## WMo in Cmmm, (010) surface, 4.5 Å film
r2SCAN+rVV10 results
work function Φ: 4.57 eV

## La2NiSi3 (11-20) surface in P-6m2, 6.0 Å film
PBE results
work function Φ: 3.45 eV

## TaTiSi2, slab model of the (100) surface, about 10 Å thick (on the ordered crystal's own axes), with Zr for the outermost Ti
PBE results
work function Φ: 3.93 eV

## α-MoSi2 in I4/mmm, (001) surface, 7.8 Å film
PBE results
work function Φ: 4.45 eV
observed: MoSi2 (I4/mmm): work function = 4.73 eV

## TaMnGe4 (100) surface in C2/m, 16.3 Å film
PBE results
work function Φ: 4.57 eV

## VTaNbC3 (010) surface in Imm2, 8.7 Å film
LDA results
work function Φ: 3.99 eV

## manganese aluminum germanide (MnAlGe), slab model of the (100) surface, about 8 Å thick, with Fe for the outermost Mn
RPBE results
work function Φ: 4.28 eV

## AlB2-type VB2 in P6/mmm, (11-20) surface, 7.5 Å film
PBE results
work function Φ: 5.19 eV
observed: VB2 (P6/mmm): work function = 3.88 eV (probably effective work function, thermionic emission)

## PtCu2 (100) surface in I4/mmm, 5.5 Å film
PBEsol results
work function Φ: 5.32 eV

## ZrAlN2 (10-10) surface in P-3m1, 10.4 Å film
BLYP results
work function Φ: 3.04 eV

## C40 NbSi2 in P6422, (0001) surface, 11.0 Å film
PBE results
work function Φ: 4.05 eV
observed: NbSi2 (P6222): work function = 4.34 eV

## RuNiGe4 (11-20) surface in R-3m, 6.1 Å film
PBEsol results
work function Φ: 4.60 eV

## FeB-type titanium monosilicide (010) surface, 7.3 Å film
PBE results
work function Φ: 3.95 eV

## TiAg3 (111) surface in Pm-3m, 9.4 Å film
PBEsol results
work function Φ: 4.36 eV

## ruthenium (Ru), (0001) facet, 12.7 Å film
PBEsol results
work function Φ: 5.15 eV
observed: work function = 5.4 eV ((0001) face)

## CuAu2 (001) surface in C2/c, 11.4 Å film
LDA results
work function Φ: 5.51 eV